Simulation summary

r2SCAN0 predicts that MoI2 [No. 64] has a magnetic moment of 0.00 μB/atom.

DFT-LDA predicts that AlB2-type CrB2 [No. 191] has a formation energy per atom of -0.38 eV atom⁻¹. In the lab, it shows a formation enthalpy of -31 kcal/mol (C32, hexagonal).

optB88-vdW predicts that antiferroelectric orthorhombic PbHfO3 has a G_iso of 77.0 GPa, a Young's modulus of a randomly oriented polycrystal of 194 GPa, a Poisson's ratio of a randomly oriented polycrystal of 0.260, an elastic stiffness constant C11 of 213 GPa, an elastic stiffness constant C12 of 91.4 GPa and an elastic stiffness constant C13 of 61.6 GPa.

r²SCAN gives Ba2YGaTe5 [No. 36] a calculated bandgap of 0.77 eV. In the lab, it shows a band gap of 1.08 eV (powder, diffuse reflectance).

PBE+D3 gives alpha-alane (AlH3) a volume per atom of 8.0 Å3/atom. When AlH3 (Pnnm) is measured, the volume is 9.52 Å³/atom (293 K, diffraction).

revPBE+D3 predicts that rock-salt BaS has a G_iso of 24.8 GPa, a Young's modulus of a randomly oriented polycrystal of 62.4 GPa, a Poisson's ratio of a randomly oriented polycrystal of 0.260, an elastic stiffness constant C11 of 101 GPa, an elastic stiffness constant C12 of 14.3 GPa and an elastic stiffness constant C13 of 14.3 GPa.

vdW-DF2 gives GdRh2Si2 [No. 139] (remark: in its own antiferromagnetic order) a magnetic moment of 0.00 μB/atom.

r2SCAN+D3 predicts that cubic BaF2 [Fm-3m] has a volume per atom of 19.6 Å3/atom. Experimentally, it has a volume of 19.86 Å³/atom (diffraction).